MACE-MPA-0 (machine-learned potential) run on rhombohedral Pb₂BiTaO₆ (#148), ε_[11-20] = +2%, uniaxial finished: energy difference ΔE with respect to the unstrained lattice = 1.552 meV atom⁻¹, uniaxial stress σ (positive in tension) = 1.635 GPa
DFT (PBEsol) run on CsSrF3 (Pm-3m) finished: CBM effective mass = 0.46 m_0
PBE+D4 run on α-silicon nitride (#159) finished: theoretical band gap Eg = 4.66 eV [experiment: optical gap = 5.6 eV (powder, diffuse reflectance edge)]
SevenNet-0 (machine-learned potential) run on LuRbTe2 (I4/mcm) finished: E_f = -1.19 eV per atom
LAK run on hexagonal diamond silicon, (10-10) biaxial strain, ε = -0.5% finished: lowest zone-center optical phonon frequency (negative if imaginary) = 131.4 cm⁻¹
r2SCAN+rVV10 run on CrMoN2 (Pmm2), on the lattice of WMoN2 finished: density of states within about 0.2 eV of the Fermi energy = 0.303 states/eV per atom, DOS spin polarization near EF = 64.81 %, highest spin magnetic moment among all atomic sites = 2.434 μ_B
PBE+D3(BJ) run on trigonal Ga₄SeS₃ (#156), (0001) biaxial strain, ε = +0.75% finished: hole eff. mass (directional harmonic avg.) = 0.331 m_0, energy difference ΔE with respect to the unstrained lattice = 0.793 meV atom⁻¹, avg. in-plane stress (+ = tension) = 0.906 GPa
PET-OMat-S (machine-learned potential) run on Co2PtPd (Cmmm) finished: bulk elastic modulus = 154 GPa
DFT (PBEsol) run on tetragonal CoCuAl₂ (#123) finished: magnetic moment per atom = 0.10 μB/atom
DFT (PBE) run on trigonal AgCu₂Sb (#156), ε_[11-20] = +0.75%, uniaxial finished: density of states within about 0.4 eV of the Fermi energy = 0.368 states/eV per atom, energy difference ΔE with respect to the unstrained lattice = 0.114 meV atom⁻¹, uniaxial stress σ (positive in tension) = 0.230 GPa
DFT (PBEsol) run on trigonal Mg₂SSe (#156), ε_[0001] = +2%, uniaxial finished: mean atomic volume = 24.4 Å3/atom
DFT (PBE) run on cubic RbSrLaWO₆ (#216) finished: theoretical density = 6.103 g/cm³, mean nearest-neighbour (NN) spacing = 2.210 Å, a-axis length = 8.636 Å, ⟨d⟩ from the Rb site to its 12 NNs = 3.061 Å
DFT (PBE) run on tetragonal Sr₂PbTiO₆ (#99), ε_[100] = -0.5%, uniaxial finished: CBM effective mass = 0.31 m_0
PBE+D3(BJ) run on orthorhombic NbW₃Se₈ (#25), ε_[100] = +2.4%, uniaxial finished: mean atomic volume = 20.4 Å3/atom
DFT (r2SCAN) run on PdPt2Ni9 (P4/mmm) finished: magnetic moment per atom = 0.69 μB/atom
PET-MAD-S 1.6 (machine-learned potential) run on Y2BiP3 (P-6m2) (remark: without LO-TO splitting) finished: highest optical phonon frequency at Γ = 296 cm⁻¹